β-quartz silica, +4.5% equibiaxial strain in (0001) | rigid-ion Morse (force field) (remark: without LO-TO splitting) | highest Γ-point phonon frequency 1021 cm⁻¹ [measured: unstrained SiO2 (rutile (stishovite), P42/mnm): highest zone-centre phonon 967 cm⁻¹ (Raman scattering)]
ZnPb3S3Se in Pm | SCAN | calculated VBM–CBM gap 1.10 eV
Zr2PbBaO6 in Pmm2, -2% equibiaxial strain in (001) | DFT (PBEsol) | a 4.082 angstrom | b-axis lattice constant 8.158 angstrom | unit cell dimension c 4.288 angstrom | ρ_calc 7.246 g/cm^3 | average nearest-neighbor distance ⟨d_NN⟩ 2.153 angstrom | shortest bond length from Ba to its first coordination sphere 2.793 angstrom
zinc-blende Si0.5Ge0.5, at 4 gigapascals | DFT (r2SCAN) (remark: without LO-TO splitting) | highest Γ-point phonon frequency 433 cm⁻¹ [measured: Si0.5Ge0.5 (diamond-type random alloy, Fd-3m): highest zone-centre phonon 490 cm⁻¹ (film, 300 K, Raman scattering)]
Zn3Cd3SSe5 in P3m1 | RPBE | hole effective mass (harmonic mean over directions) 0.316 m0
hcp Ir in P63/mmc | DFT (r2SCAN) | DOS within ~0.2 eV of E_F 1.156 states/eV per atom
TaAg2SbO6 in R-3, [1-100]–[0001] shear strain: +1.8% | DFT (PBE) | average nearest-neighbor distance ⟨d_NN⟩ 2.086 angstrom | shortest bond length from Sb to its first coordination sphere 2.005 angstrom | longest Sb bond length in the first coordination shell 2.023 angstrom
NiAgIn4 in I422, +1% biaxial strain in the (001) plane, other dimensions held | RPBE | DOS within ~0.2 eV of E_F 0.508 states/eV per atom
Pb2FeNbO6 in Amm2 | DFT (PBEsol) | DOS within ~0.2 eV of E_F 0.257 states/eV per atom | degree of spin polarisation around E_F -59.05 % | largest atomic spin magnetic moment 3.577 Bohr magnetons [measured: PbFe0.5Nb0.5O3 (alloy, rhombohedral perovskite, R3): ordered moment 0.8 μB (polycrystal, for Fe, 77 K, neutron diffraction)]
FeTlO3 in R-3c | MACE-MPA-0 (machine-learned potential) | volume 12.3 A^3/atom [measured: FeTlO3 (Pnma): volume 11.28 Å³/atom (diffraction)]
MgCaGe in F-43m, -1% equibiaxial strain in (111) | HSE06@PBE | calculated VBM–CBM gap 1.11 eV
ordered AlAs0.5Sb0.5 in R3m, -1.5% [0001] uniaxial strain | DFT (PBEsol) | E_strained − E_unstrained 1.966 meV/atom | uniaxial stress σ (positive in tension) -1.581 GPa
tetragonal bismuth oxychloride in P4/nmm, +3% [110] uniaxial strain | MACE-MPA-0+D3(BJ) (machine-learned potential) (remark: without LO-TO splitting) | highest Γ-point phonon frequency 457 cm⁻¹
Sn4Ge5C in R3m | GFN1-xTB (tight binding) (remark: without LO-TO splitting) | highest Γ-point phonon frequency 583 cm⁻¹
ordered Hf0.5Zr0.25Ti0.25O2 in C222, +3.6% (001) biaxial strain, out-of-plane dimension fixed | r2SCAN+D3(BJ) (remark: doubtful) | conduction-band effective mass 1.13 m0
4H-silicon carbide | HSE06@PBE | calculated minimum direct band gap 4.411 eV [measured: SiC (3C, F-43m): smallest direct gap 6.0 eV (298 K)]
cubic perovskite lead titanate | DFT (PBEsol) | shear modulus (VRH average) 98.77 GPa | polycrystalline Young's modulus (Hill) 252.5 GPa | elastic tensor component C11 318.1 GPa | elastic tensor component C12 126.0 GPa | elastic tensor component C44 100.6 GPa [measured: C11 234 GPa (cubic paraelectric, 783 K), C44 62 GPa (cubic paraelectric, 783 K); PbTiO3 (P4mm): Young's modulus 81 GPa (298 K)]
Rb2Ca2AsSb in P4mm | HSE06@PBE | calculated minimum direct band gap 2.151 eV
InScO3 in R32 | DFT (PBE) (remark: doubtful) | hole effective mass (harmonic mean over directions) 1.441 m0
MoNi2Cu in P-6m2 | PET-OMat-S (machine-learned potential) | formation energy 0.10 eV atom⁻¹
ordered In0.5Al0.5Se0.5Te0.5 in P3m1, +1.6% equibiaxial strain in (0001) | GLLB-SC | conduction-band effective mass 0.15 m0
Nb3Co3SnGeSi2 in Pm | PET-OMat-S (machine-learned potential) | formation energy -0.31 eV atom⁻¹
Pd2BaPAs in P4/mmm | DFT-LDA (remark: doubtful) | DOS within ~0.2 eV of E_F 0.432 states/eV per atom
Re7Ta3 in P3m1, lattice parameters set to Mo3Re7 values | DFT (PBEsol) | calculated VBM–CBM gap 0.00 eV
NiFeMn2 in P4mm, +1.5% [100] uniaxial strain | SevenNet-l3i5 (machine-learned potential) | E_strained − E_unstrained 1.984 meV/atom | uniaxial stress σ (positive in tension) 3.713 GPa
Fe3Ni2 in C2/m, -1.5% uniaxial strain along [001] | DFT (PBEsol) | a 11.55 angstrom | b-axis lattice constant 3.968 angstrom | unit cell dimension c 2.385 angstrom | ρ_calc 8.763 g/cm^3 | average nearest-neighbor distance ⟨d_NN⟩ 2.385 angstrom | shortest bond length from Ni to its first coordination sphere 2.385 angstrom
CdCoSeTe in Cm | DFT (PBEsol) | DOS within ~0.4 eV of E_F 0.729 states/eV per atom | largest atomic spin magnetic moment 1.542 Bohr magnetons
GaCr3B4 in Pmmm | DFT (PBEsol) | DOS within ~0.2 eV of E_F 0.554 states/eV per atom
NaHP2O6 in R32 | PBEsol+D3(BJ) | calculated minimum direct band gap 1.766 eV
NiCo4Si10 in I4/m, -2.25% equibiaxial strain in (001) | PW91 | DOS within ~0.4 eV of E_F 0.275 states/eV per atom
MnPdPtNi in Pmmm, at 4 GPa | LAK | calculated VBM–CBM gap 0.00 eV
ordered In0.4Sc0.6N in R-3m | PET-OMAD-S (machine-learned potential) | volume 11.7 A^3/atom